Calculated properties

compound; space group; functional; remark; Mn²⁺ emission energy [eV]
ZnCaSi₂O₆ clinopyroxene; -; a hybrid's calculation of manganese's light (HSE06 ΔSCF on r²SCAN+U's structure, scaled to measurement); -; 1.82
Ga₂MgSiN₄; No. 31; a hybrid's calculation of manganese's light (HSE06 ΔSCF on r²SCAN+U's structure, scaled to measurement); -; 2.104
hexagonal perovskite MgBa₃Sb₂O₉; -; a hybrid's calculation of manganese's light (HSE06 ΔSCF on r²SCAN+U's structure, scaled to measurement); -; 2.144
Ca₃Li₄Si₂N₆; No. 12; a hybrid's calculation of manganese's light (HSE06 ΔSCF on r²SCAN+U's structure, scaled to measurement); relaxed in a mixed state, so perhaps too high; 1.599